Computed values

Within PET-OMAD-S (machine-learned potential), tetragonal LiAg3I4 (space group No. 121) is found to have an elastic constant C44 of 7.61 GPa, a Voigt-Reuss-Hill Poisson ratio ν_VRH of 0.398, a longitudinal sound speed in the polycrystalline material of 2.419 km s⁻¹, an aggregate shear-wave velocity VS of 0.998 km s⁻¹ and an elastic Debye temperature θD of 104.5 K. Within optB88-vdW, trigonal HfSeTe (space group No. 164) is found to have an average DOS within approximately ±0.2 eV of the Fermi level of 0.240 states/eV per atom. Within DFT (r2SCAN), orthorhombic HgBe3S2Se2 (space group No. 25) is found to have a formation energy of -0.81 eV/atom. Within rVV10, monoclinic Sn2ZrF8 (space group No. 12) (-2.4% (001) biaxial strain) is found to have a lowest optical phonon frequency at Γ (imaginary shown as negative) of 42.92 cm⁻¹. orthorhombic ordered Zr0.25Ti0.75 (space group No. 63) was studied in HSE12s, where its average DOS within approximately ±0.2 eV of the Fermi level equals 0.668 states/eV per atom. Ba2ZnO2Br2 (space group C2/m) was studied in hybrid DFT (HSE06) (remark: without LO-TO splitting), where its highest-frequency Γ mode without LO–TO splitting equals 686 cm⁻¹. Within DFT-LDA, Cd2Hg2ZnSe5 (space group Cm) is found to have a cell volume per atom of 26.6 Å³ per atom. Ba2SrNP (space group P4/mmm) was studied in optPBE-vdW (remark: without LO-TO splitting), where its highest-frequency Γ mode without LO–TO splitting equals 180 cm⁻¹. Within revTPSS, rhombohedral Ag3AuTeSe (space group No. 146) is found to have a theoretical lowest direct bandgap of 0.704 eV. Hg2CuTi-type Ti2CoGa was studied in DFT (PBEsol) (remark: without LO-TO splitting), where its highest-frequency Γ mode without LO–TO splitting equals 280 cm⁻¹. Within hybrid DFT (HSE06), monoclinic Cs2ThCl4IBr (space group No. 8) is found to have a theoretical bandgap of 5.22 eV. In experiments on CuSbS2 (Pnma) at ambient pressure, the smallest direct gap is 1.45 eV (powder, diffuse reflectance). chalcostibite CuSbS2 (P = 2 GPa) was studied in hybrid DFT (HSE06), where its theoretical lowest direct bandgap equals 1.729 eV. hexagonal CaAgGe (space group No. 194) was studied in GAM (remark: doubtful: it relaxed to a cell whose proportions differ from the given one's by over 8%), where its formation energy equals -0.13 eV/atom. Within DFT (r2SCAN), monoclinic NbMoGe4 (space group No. 12) is found to have a lowest optical phonon frequency at Γ (imaginary shown as negative) of 142.4 cm⁻¹. tetragonal LiBS2 (space group No. 122) was studied in DFT-LDA, where its theoretical bandgap equals 2.26 eV. Within r2SCAN+rVV10, tetragonal MoPt (space group No. 123) is found to have a cell volume per atom of 15.0 Å³ per atom.